compound; space group; case; functional; remark; result; expt.
hexagonal MoS4W; No. 187; -; PBE0; -; "calculated widest gap near the Fermi level 2.057 eV; calculated gap between filled and empty levels 2.057 eV"; MoS4W (alloy, P63/mmc): band gap = 1.4 eV (photoluminescence at ambient conditions)
monoclinic HfO4Zr; No. 11; neutral oxygen monovacancy (V(O)) (site 1 of 4), supercell size: 24 atoms; DFT (PBE); -; "calculated widest gap near the Fermi level 2.914 eV; calculated gap between filled and empty levels 1.130 eV"; -
tetragonal AsMg2RbSe; No. 119; at a (001) biaxial strain of -1%, indices referred to the ordered structure's axes; r2SCAN meta-GGA; -; "calculated widest gap near the Fermi level 1.128 eV; calculated gap between filled and empty levels 1.128 eV"; -
monoclinic PtS2Se2Sn; No. 10; neutral selenium monovacancy (V(Se)), supercell size: 24 atoms; r²SCAN+D3(BJ); -; "calculated widest gap near the Fermi level 0.271 eV; calculated gap between filled and empty levels 0.271 eV"; -
tetragonal GeN8Si5; No. 82; neutral silicon monovacancy (V(Si)) (site 2 of 2), supercell size: 28 atoms; r2SCAN meta-GGA; -; "calculated widest gap near the Fermi level 2.729 eV; calculated gap between filled and empty levels 0.528 eV"; -
6H-ZnS; P63mc; -; optB88-vdW; -; "calculated widest gap near the Fermi level 2.188 eV; calculated gap between filled and empty levels 2.188 eV"; band gap = 3.84 eV (6H)
rhombohedral GeMg2O6Sn; No. 146; antimony incorporated on the magnesium sublattice (Sb(Mg)) (site 2 of 2), site fraction 1/8; r2SCAN meta-GGA; -; "calculated widest gap near the Fermi level 2.199 eV; calculated gap between filled and empty levels 0.000 eV"; -
cubic CuLi2Sb; No. 216; -; SCAN; -; "calculated widest gap near the Fermi level 0.460 eV; calculated gap between filled and empty levels 0.460 eV"; -
orthorhombic O4TiZr; No. 26; neutral titanium-on-zirconium antisite (Ti(Zr)), supercell size: 24 atoms; r2SCAN meta-GGA; -; "calculated widest gap near the Fermi level 3.140 eV; calculated gap between filled and empty levels 3.140 eV"; undoped O4TiZr (alloy, Pbcn): band gap = 3.65 eV (diffuse reflectance at room temperature)
ScSbSeTe2; R3m; -; MS2; -; "calculated widest gap near the Fermi level 0.517 eV; calculated gap between filled and empty levels 0.517 eV"; -
tetragonal HfO8TiZr2; No. 82; neutral oxygen monovacancy (V(O)) (4-fold site), supercell size: 24 atoms; TPSS; -; "calculated widest gap near the Fermi level 2.566 eV; calculated gap between filled and empty levels 0.629 eV"; -
Ge5SiAsP5; -; sheet; DFT (PBE); -; "calculated widest gap near the Fermi level 1.519 eV; calculated gap between filled and empty levels 1.519 eV"; -
monoclinic Ge3S4Sn; No. 6; -; HSE06@PBE; -; "calculated widest gap near the Fermi level 1.404 eV; calculated gap between filled and empty levels 1.404 eV"; Ge0.75Sn0.25S (Pnma): band gap = 1.4 eV (nanostructure, diffuse reflectance)
corundum-type O3Rh2; -; nitrogen incorporated on the oxygen sublattice (N(O)), 4.17% N-doped; rVV10; -; "calculated widest gap near the Fermi level 0.468 eV; calculated gap between filled and empty levels 0.000 eV"; undoped O3Rh2 (corundum, R-3c): optical gap = 1.22 eV (298 K, indirect, reflectance)
tetragonal AlCu2GaS4; No. 82; neutral copper monovacancy (V(Cu)) (site 2 of 2), supercell size: 32 atoms; HSE06 hybrid DFT; doubtful: the moment doesn't fit the electron count, so bands are partly filled on this k-mesh; "calculated widest gap near the Fermi level 2.790 eV; calculated gap between filled and empty levels 0.000 eV; net spin moment of the cell 0.705 μB; largest spin moment on one atom 0.090 μB"; -
monoclinic Al2Ga3InN6; No. 8; -; DFT (PBEsol); -; "calculated widest gap near the Fermi level 1.736 eV; calculated gap between filled and empty levels 1.736 eV"; -
Sc3InGa2N6; Cm; neutral In-on-Sc antisite (site 2 of 3), 24-atom cell; PBEsol0; -; "calculated widest gap near the Fermi level 3.696 eV; calculated gap between filled and empty levels 3.696 eV"; -
AlSb; F-43m; -; vdW-DF; -; "calculated widest gap near the Fermi level 1.427 eV; calculated gap between filled and empty levels 1.427 eV"; band gap = 1.58 eV (sphalerite, 300 K, indirect)
orthorhombic O5Ta2; No. 65; -; HSE06@PBE; -; "calculated widest gap near the Fermi level 3.939 eV; calculated gap between filled and empty levels 3.939 eV"; O5Ta2 (phase not stated): band gap = 4.2 eV (300 K)
CdCl2; C2/m; Zn substituting for Cd, 1 in 12; rev-vdW-DF2; -; "calculated widest gap near the Fermi level 3.290 eV; calculated gap between filled and empty levels 3.290 eV"; undoped CdCl2 (phase not stated): band gap = 6.7 eV (35 K, approximate, onset of interband transition above exciton peak, reflectance)
trigonal Cr2K3NaO8; No. 164; neutral oxygen monovacancy (V(O)) (site 2 of 2), supercell size: 28 atoms; DFT (PBE); -; "calculated widest gap near the Fermi level 1.523 eV; calculated gap between filled and empty levels 0.000 eV"; -
2H-WSe2; P63/mmc; -; DFT-LDA; -; "calculated widest gap near the Fermi level 0.922 eV; calculated gap between filled and empty levels 0.922 eV"; band gap = 1.3 eV (2H, time-resolved ARPES)
rhombohedral Al2BiLuO6; No. 146; tin incorporated on the bismuth sublattice (Sn(Bi)), site fraction 1/4; HSE06@PBE; doubtful; calculated widest gap near the Fermi level 1.574 eV; -
willemite-II Si3N4; I-43d; C substituting for N, 1 in 16; DFT (PBEsol); -; "calculated widest gap near the Fermi level 2.377 eV; calculated gap between filled and empty levels 0.739 eV"; undoped Si3N4 (amorphous): band gap = 5.0 eV (stoichiometric)